Computed values

SevenNet-l3i5 (machine-learned potential) predicts that Ca4N2HBr (space group R-3m) has a bulk modulus of 55 GPa.
PBEsol predicts that Sc5Ag4Si (space group P4/mmm) has a bulk modulus of 93 GPa.
PBEsol gives NbTe (space group P63/mmc) a density of states within about 0.4 eV of the Fermi level of 0.720 states/eV per atom.
LDA gives tetragonal ZnY2Pd3 (space group P4/mmm) ((001) plane strained biaxially by +1%) a volume of 18.0 Å³ per atom.
HSE06+D3(BJ) gives triclinic C4H6N4O3S2 (space group P-1) a volume of 10.7 Å³ per atom. In experiments on it, the volume is 10.81 Å³/atom (100 K, diffraction).
HSE03 gives ScPt2Sn (space group Cmcm) (on the lattice of ScPt2Ge) a density of states within about 0.2 eV of the Fermi level of 0.198 states/eV per atom.
HSE06 predicts that tetragonal Hf2TaTiCr8 (space group P-4m2) has a formation energy of 0.64 eV per atom.
PBEsol gives Nb2CrRh (space group P4/mmm) a volume of 14.9 Å³ per atom.
MS0 gives tetragonal magnesium orthogermanate (Mg2GeO4) (space group I4/mmm) an onset of strong absorption (10 per μm) of 5.421 eV, a reflectance at 589 nm of 8.680 %, a refractive index at 589 nm of 1.835, an extinction coefficient at 589 nm of 0.000, a refractive index at 193 nm of 2.106 and an extinction coefficient at 193 nm of 0.287. Experiment gives Mg2GeO4 (Fd-3m) a refractive index of 1.769 (powder, at 589 nm, grain immersion in white light).
WC predicts that cubic Si3Bi4 (space group P-43m) has a longitudinal speed of sound in a polycrystal of 3.057 km/s, a transverse speed of sound in a polycrystal of 1.583 km/s and an elastic Debye temperature of 167.8 K.
TM predicts that cubic Co7Al (space group Fm-3m) ((001) plane strained biaxially by +2.25%) has a theoretical band gap of 0.00 eV.
PET-OMat-S (machine-learned potential) gives tetragonal YSc4Ir5 (space group P4/mmm) ((001) plane strained biaxially by +0.8%) an energy relative to the unstrained cell of 1.369 meV/atom and a mean in-plane stress, positive in tension of 1.515 GPa.
PBEsol predicts that rhombohedral potassium niobium oxide ((10-10) plane strained biaxially by +1%) has a lowest optical phonon at the zone centre (negative if imaginary) of 106.0 cm⁻¹, a mean electronic relative permittivity of 5.433 and a long-wavelength refractive index (mean over directions) of 2.331. In experiments on unstrained KNbO3 (Amm2), the electronic permittivity is 4.5 (single crystal, at 1060 nm, square of refractive index at 1.06 um) and the refractive index is 2.2912 (single crystal, at 600 nm).
rSCAN predicts that hexagonal Co3Cu (space group P-6m2) ((0001) plane strained biaxially by +1.6%) has a density of states within about 0.2 eV of the Fermi level of 0.899 states/eV per atom, a mean Fermi velocity of 2.932 10⁵ m/s, a spin polarisation near the Fermi level of -70.05 % and a largest spin moment on one atom of 1.803 μB.
PBEsol predicts that tetragonal LaCoC2 (space group P41) has a formation energy of -0.34 eV per atom.
HSE06 gives Au5SnSb (space group P4/mmm) a theoretical band gap of 0.00 eV.
PBEsol predicts that Cu2HfSSe2 (space group C2/m) has a volume of 19.5 Å³ per atom.
PBEsol predicts that trigonal SrPd2O6 (space group P-31m) has a density of states within about 0.2 eV of the Fermi level of 1.107 states/eV per atom, a shear modulus (Hill average) of 33.44 GPa, a Young's modulus (Hill average) of 89.93 GPa, an elastic constant C11 of 179.2 GPa, an elastic constant C12 of 106.2 GPa and an elastic constant C13 of 67.44 GPa.
r²SCAN gives ZrPtSb (space group Pnma) (remark: doubtful: it relaxed to a cell whose proportions differ from the given one's by over 8%) a lowest optical phonon at the zone centre (negative if imaginary) of 44.49 cm⁻¹.
HSE06 predicts that rhombohedral InGa3Al3As7 (space group R3m) ((0001) plane strained biaxially by -0.75%) has a theoretical smallest direct gap of 1.230 eV, a hole mass (harmonic mean over directions) of 0.254 m_e, an energy relative to the unstrained cell of 1.348 meV/atom and a mean in-plane stress, positive in tension of -1.231 GPa.
PBEsol predicts that cubic Tl2CdZnF6 (space group Fm-3m) has a density of 7.603 g/cm³, a mean distance to the nearest neighbour of 2.243 Å, a lattice constant a of 8.490 Å and a mean distance from the Tl site to its 12 nearest neighbours of 3.003 Å.
r²SCAN predicts that cubic Rb2CoF6 (space group Fm-3m) has a volume of 16.8 Å³ per atom. Experiment gives it a volume of 16.82 Å³/atom (diffraction).
PET-MAD-S 1.6 (machine-learned potential) predicts that tetragonal CsKTl2Pb2 (space group P4mm) (remark: without LO-TO splitting) has a highest zone-center phonon frequency of 99 cm⁻¹.
PET-MAD-S 1.6 (machine-learned potential) gives orthorhombic Cu2PbSe2Te (space group Imm2) a shear modulus (Hill average) of 12.53 GPa, a Young's modulus (Hill average) of 34.84 GPa, a Poisson's ratio (Hill average) of 0.390, a longitudinal speed of sound in a polycrystal of 3.250 km/s, a transverse speed of sound in a polycrystal of 1.379 km/s and an elastic Debye temperature of 156.6 K.